Calculated properties

When body-centered tetragonal gallium is calculated with PBEsol, the volume is 17.7 Å³/atom. Experimentally, Ga (Cmcm) has a volume of 18.63 Å³/atom (220 K, diffraction).